* BiV2Ba5O10 (#8): r2SCAN largest spin moment on one atom 1.700 μB
* VHfS4 (C2/m): rVV10 formation energy -1.27 eV per atom
* Zn6S2Se3Te (Cm), -3.6% uniaxial strain along [010], other dimensions held: PBE+D3(BJ) (remark: doubtful) hole mass (harmonic mean over directions) 0.465 m_e
* Ge3SSeTe (#8): PET-MAD-S 1.6 (machine-learned potential) shear modulus (Hill average) 19.03 GPa, Young's modulus (Hill average) 46.47 GPa, Poisson's ratio (Hill average) 0.221, longitudinal speed of sound in a polycrystal 3.213 km/s, transverse speed of sound in a polycrystal 1.923 km/s, elastic Debye temperature 218.0 K
* zirconium(IV) nitride (Zr3N4) (#220): PBE calculated smallest direct gap 1.693 eV [expt.: Zr3N4 (cubic (c-Zr3N4), I-43d): band gap 1.6 eV]
* GeBiSb3Te7 (#156): HSE06@PBE (remark: doubtful: the step to a band edge, which was taken from another method's bands, may not hold here) calculated band gap 0.40 eV
* Co3Ru3Nb2 (#115), uniaxially strained by +0.5% along [100]: PET-OMat-S (machine-learned potential) energy relative to the unstrained cell 0.139 meV/atom, uniaxial stress, positive in tension 0.728 GPa
* HfSSe (#156): PBE+D3(BJ) shear modulus (Hill average) 27.51 GPa, Young's modulus (Hill average) 66.57 GPa, elastic constant C11 132.3 GPa, elastic constant C12 25.53 GPa, elastic constant C13 8.70 GPa
* NbVC2 (#227): WC (remark: doubtful: it includes the strain energy of another functional's geometry) formation energy -0.55 eV per atom
* BeZn3O4 (Cm): MACE-MPA-0 (machine-learned potential) formation energy -1.81 eV per atom
* Ga2Y (#191): r2SCAN volume 20.9 Å³ per atom [expt.: volume 21.10 Å³/atom (diffraction)]
* GaTi2SeS2 (#5): PET-OMat-S (machine-learned potential) formation energy -0.80 eV per atom
* AlRu2Mo (#225): PBE density 9.445 g/cm³, mean distance to the nearest neighbour 2.648 Å, lattice constant a 6.114 Å, mean distance from the Mo site to its 8 nearest neighbours 2.648 Å
* zirconium orthosilicate (ZrSiO4) (#216): SevenNet-0 (machine-learned potential) longitudinal speed of sound in a polycrystal 7.936 km/s, transverse speed of sound in a polycrystal 3.022 km/s, elastic Debye temperature 353.8 K [expt.: ZrSiO4 (zircon, I41/amd): transverse speed of sound 4.828 km/s (single crystal, 298 K, Hill average from single-crystal elastic constants, ultrasonic pulse); ZrSiO4 (zircon, metamict): longitudinal speed of sound 8.308 km/s (single crystal, 298 K, metamict (radiation-damaged), Hill average from single-crystal elastic constants, ultrasonic pulse), Debye temperature 607.5 K (single crystal, 298 K, from elastic constants, metamict (radiation-damaged), another sample, Hill average, ultrasonic pulse)]
* Co6MnO8 (Fm-3m): PET-OMat-S (machine-learned potential) (remark: not the ground state) shear modulus (Hill average) 61.36 GPa, Young's modulus (Hill average) 161.4 GPa, elastic constant C11 223.8 GPa, elastic constant C12 106.2 GPa, elastic constant C44 63.13 GPa, Poisson's ratio (Hill average) 0.315
* TiZrHf2O8 (#38): r2SCAN calculated band gap 3.16 eV
* AlBi2Pd3Cl2 (#119), under 2 GPa pressure: PBE+D3(BJ) volume 20.9 Å³ per atom
* CuAgRbBr4 (#131), under biaxial strain of +2% in the (100) plane: RPBE density of states within about 0.4 eV of the Fermi level 0.311 states/eV per atom, energy relative to the unstrained cell 1.835 meV/atom, mean in-plane stress, positive in tension 0.403 GPa
* CuAl2 (#123): r2SCAN lattice constant a 4.087 Å, lattice constant c 2.848 Å, density 4.102 g/cm³, mean distance to the nearest neighbour 2.491 Å [expt.: CuAl2 (θ, tetragonal, I4/mcm): density 4.34 g/cm³]
* ordered Sn0.75Ge0.25O (#8), under 8 GPa pressure: rev-vdW-DF2 (remark: doubtful) shortest distance from Ge to its first shell of neighbours 1.929 Å
* Al8Ni4Co3Rh (#123), uniaxially strained by -1.2% along [001]: LDA density of states within about 0.4 eV of the Fermi level 0.506 states/eV per atom, energy relative to the unstrained cell 0.581 meV/atom, uniaxial stress, positive in tension -1.223 GPa
* RbCaBr2I (Pmma), -2.4% uniaxial strain along [001]: HSE06@PBE calculated band gap 4.50 eV
* FeIr (R-3m), +3% biaxial strain in the (0001) plane, other dimensions held: PBE largest spin moment on one atom 2.773 μB
* rhombohedral BTO, uniaxially strained by +2% along [0001]: PBE (remark: doubtful) birefringence (extraordinary less ordinary index) -0.158 [expt.: unstrained BaTiO3 (P4mm): size of the birefringence 0.097 (single crystal, at 450 nm)]